DFT results

Compound	Symmetry	System	Theory	Remark	Result	experiment
orthorhombic LaCuSe2	#51	-	DFT-PBEsol	-	lowest ω_opt(Γ) (< 0 if imaginary) 27.16 cm-1	-
tetragonal Sr3CdIn2	#123	-	DFT-PBEsol	-	bulk modulus K 30 GPa	-
IrPtGe4	P4/mmm	-	DFT-PBEsol	-	volume per atom 17.5 A^3/atom	-
trigonal Mg2CdZn3O6	#156	-	hybrid DFT (HSE06)	-	theoretical minimum direct band gap 2.997 eV	-
rhombohedral InGaN2	#160	P = 4 GPa	PBE0-1/3	-	theoretical VBM–CBM gap 2.66 eV	In0.5Ga0.5N (alloy, wurtzite, P63mc): band gap 1.75 eV (film, 295 K, optical absorption)
tetragonal CaTiPt2Sn	#119	keeping the CaTiPt2Al lattice	DFT-PBEsol	without LO-TO splitting	highest-frequency Γ mode without LO–TO splitting 274 cm-1	-
tetragonal Ti2Pt2NiCuAl2	#115	-	DFT-PBEsol	-	a 4.291 Å; unit cell dimension c 6.054 Å; ρ_calc 9.863 g cm⁻³; mean nearest-neighbour distance 2.617 Å; smallest first-neighbour distance of nickel 2.608 Å; longest Ni bond length in the first coordination shell 2.623 Å	-
hexagonal BaMgOS	#186	-	SevenNet-l3i5 (machine-learned potential)	-	elastic stiffness coefficient c44 27.16 GPa; ν (Hill average) 0.298; isotropic aggregate VP 4.602 km s⁻¹; transverse acoustic velocity vT in polycrystalline form 2.470 km s⁻¹; Debye temperature from elastic constants 287.9 K	-
cubic MgYPt4	#216	keeping the MgYNi4 lattice	hybrid DFT (HSE06)	-	lowest ω_opt(Γ) (< 0 if imaginary) -74.53 cm-1	-
orthorhombic Sn2Ge5C	#35	+1.6% biaxial strain parallel to (100)	DFT (r2SCAN)	without LO-TO splitting	highest-frequency Γ mode without LO–TO splitting 473 cm-1	-
tetragonal Al4P3As	#115	-	DD-RSH-CAM	-	theoretical minimum direct band gap 2.292 eV	-
orthorhombic Ba4HfSnO8	#65	-	DFT (LDA)	doubtful: it includes the strain energy of another functional's geometry	ΔE_mix vs. I4/mmm Ba2SnO4 and I4/mmm Ba2HfO4 -7.953 meV atom⁻¹	-
cubic Sr3InO	#221	-	DFT (r2SCAN)	-	electron-phonon resistivity at 300 K 75.1 μΩ cm	-
CuPtF6	R-3	+1% uniaxial strain along [0001]	PBEsol+DMFT	-	largest paramagnetic-state d-shell local moment at long times 0.950 μ_B; max. instantaneous d moment 0.985 μ_B	-
tetragonal CaZr2Ir2	#139	-	PET-OMAD-S (machine-learned potential)	-	bulk modulus K 123 GPa	-
1T-SnS2	-	(10-10) in-plane biaxial strain of +1.6%, no out-of-plane cell relaxation	rVV10	-	lowest ω_opt(Γ) (< 0 if imaginary) 172.7 cm-1	-